{"formula": "AlB₃P₂As₂", "sg": "No. 156", "xc": "r2SCAN meta-GGA", "DOS near E_F (about ±0.2 eV) [states/eV per atom]": 0.114}
{"formula": "Ti₂Co", "sg": "No. 139", "case": "at 4 GPa", "observed": "Ti2Co (Fd-3m) at ambient pressure: band gap = 0 eV (a metal, no gap)", "xc": "HISS", "calculated band gap [eV]": 0.0}